Calculations on fluorite-type CoSi2 (+2% [110] uniaxial strain) with PET-MAD-S 1.6 (machine-learned potential) yield a mean atomic volume of 12.6 A^3/atom. In the lab, unstrained CoSi2 (Fm-3m) shows a volume of 12.87 Å³/atom (diffraction).
Calculations on rock-salt SrTe with DFT (PBEsol) yield an a-axis lattice constant of 6.614 Å, a calculated density of 4.941 g/cm³, a mean nearest-neighbour distance of 3.307 Å and an average bond length from Sr to its 6 closest atoms of 3.307 Å. Experiment gives SrTe (Fm-3m) a = 6.65 Å (rock salt) and a density of 4.83 g/cm³ (rock-salt).
With DFT (PBEsol), we obtain for O3-NaTiO2 (R-3m) a calculated density of 4.130 g/cm³, a mean nearest-neighbour distance of 2.124 Å, an a-axis lattice constant of 2.952 Å, a c lattice constant of 16.44 Å and an average distance from the O site to its 3 nearest neighbors of 2.055 Å. Measurements on it find a = 3.045, c = 16.262 Å (295 K, powder diffraction).
With DFT (r2SCAN), we obtain for rhombohedral CY2 (R-3m, no. 166) a resistivity–mean free path product in the basal plane of 16.47 10⁻¹⁶ Ω m² and a ρλ product along [001] of 49.41 10⁻¹⁶ Ω m².
Calculations on AlSb (F-43m) with DFT (PBE) yield a Hill-averaged shear modulus G_H of 29.21 GPa, a Hill-averaged Young's modulus of 73.18 GPa, an elastic stiffness c11 of 76.80 GPa, an elastic stiffness c12 of 35.54 GPa, an elastic stiffness c44 of 36.88 GPa and a ν_VRH of 0.253. When AlSb (F-43m) is measured, the shear modulus is 32.5 GPa (isotropic average), the Young's modulus is 83 GPa (polycrystal, 298 K), the C11 is 87.7 GPa (cubic), the C12 is 44.27 GPa (single crystal, 300 K), the C44 is 41.55 GPa (sphalerite, 300 K, ultrasonic wave propagation) and the Poisson's ratio is 0.268 (isotropic average of measured elastic constants).
With DFT (PBEsol), we obtain for wurtzite AlN (under 10 GPa) a Hill-averaged shear modulus G_H of 119.8 GPa, a Hill-averaged Young's modulus of 308.0 GPa, an elastic stiffness c11 of 420.9 GPa, an elastic stiffness c12 of 179.0 GPa and an elastic stiffness c13 of 146.5 GPa. In experiments on AlN (P63mc) at ambient pressure, the shear modulus is 127 GPa (ceramic), the C11 is 410 GPa and the C13 is 98.9 GPa (single crystal, 300 K). In experiments on AlN (hexagonal, P63mc) at ambient pressure, the Young's modulus is 310 GPa. In experiments on AlN (wurtzite, P63mc) at ambient pressure, the C12 is 140 GPa (300 K).
With hybrid DFT (HSE06), we obtain for YScInN3 (P3m1) a calculated minimum direct energy gap of 3.187 eV.
With DFT (PBEsol), we obtain for PdTe2 (P-3m1) (-4.5% uniaxial strain along [11-20]) a mean atomic volume of 23.7 A^3/atom. When unstrained PdTe2 (P-3m1) is measured, the volume is 23.90 Å³/atom (113 K, diffraction).